First-principles data

According to r2SCAN+D3(BJ)-ATM, B substituting for Al in chalcopyrite AgAlS2 (I-42d) (1 in 10) has an energy of substitution of 2.5 eV.
According to r2SCAN+D3(BJ)-ATM, a (100)-oriented Sn2ZrHfS8 surface (I-4m2, #119) (12.5 Å thick film) has a γ_surf of 0.4 J/m2.
At the PBEsol level, a (100)-oriented Rh2O3(II)-type Ga2O3 surface (3.7 Å thick film) shows a CBM depth below vacuum of 4.8 eV. Experiment gives Ga2O3 (C2/m) an electron affinity of 4 eV (single crystal, (100) face, photoemission spectroscopy).
At the HSE06 level, iron on the tin site in Sn2Si3C2Ge3 (C2, #5) (substitution level 1/6) (remark: doubtful: it includes the strain energy of another functional's geometry) shows an energy of substitution of 0.5 eV.
At the r²SCAN level, a (101)-oriented Al3Co2Fe surface (P4/mmm, #123) (8.0 Å thick film) (remark: doubtful: the cells may be in different spin or electronic states, so their differences needn't come from the stated change) shows an E_vac − EF of 4.2 eV.
At the HISS level, NiMnF6 (R-3, #148) shows a total magnetic moment per atom of 0.6 Bohr magnetons per atom. When NiMnF6 (R-3) is measured, the saturation moment per atom is 0.569 μB (LiSbF6 type, 4.2 K, magnetization vs 1/H).
According to vdW-DF-cx, TlNaFr2Cl6 (Fm-3m, #225) has a theoretical widest gap in the density of states around EF of 2.865 eV and a theoretical HOMO-LUMO gap of 1.857 eV.
At the r²SCAN level, Mo2W2Pd7Pt (Pmm2) shows a near-Fermi-level density of states (DOS, window half-width ≈ 0.4 eV) of 0.583 states/eV per atom and an enthalpy of mixing ΔH_mix from the Pmmn end members MoWPt4 and MoWPd4 of -6.811 meV/atom.
At the HSE06 level, Ga2Ge2O7 (P21/c, #14) shows a unit-cell edge length a of 4.989 Å, a unit cell dimension b of 9.715 Å, a cell parameter along the c axis of 5.614 Å, a mass per unit volume of 4.975 g/cm3, a mean nearest-neighbour (NN) spacing of 1.753 Å and a β angle of the conventional unit cell of 103.3 °.
At the PET-MAD-S 1.6 (machine-learned potential) level, MgCaLiNaBr6 (R3, #146) shows a V/N of 28 Å³ per atom.
At the PBEsol level, Zn substituting for Mg in MgHfN2 (I41/amd) (1 in 8) shows an energy of substitution of 2.3 eV.
At the PBEsol level, neutral interstitial oxygen in GaIn2P3 (Pmn21, #31) (24 atoms per supercell, pure elements as reference) shows a formation energy of -1.5 eV.
At the r2SCAN+SOC level, AlCo2Si2 (P-3m1, #164) shows a near-Fermi-level density of states (DOS, window half-width ≈ 0.4 eV) of 0.318 states/eV per atom.
At the r²SCAN level, scandium on the calcium site (15-fold site) in Ga3Cu8Ca3 (P-1, #2) (substitution level 1/6) shows an energy of substitution of -0.6 eV.
At the r²SCAN level, a (100)-oriented Ga3La surface (C2/m, #12) (10.9 Å thick film) shows a near-Fermi-level density of states (DOS, window half-width ≈ 0.2 eV) of 0.337 states/eV per atom.
At the PBEsol level, barium on the strontium site in GaCuNiSr (R3m, #160) (substitution level 1/8) shows a near-Fermi-level density of states (DOS, window half-width ≈ 0.4 eV) of 0.542 states/eV per atom.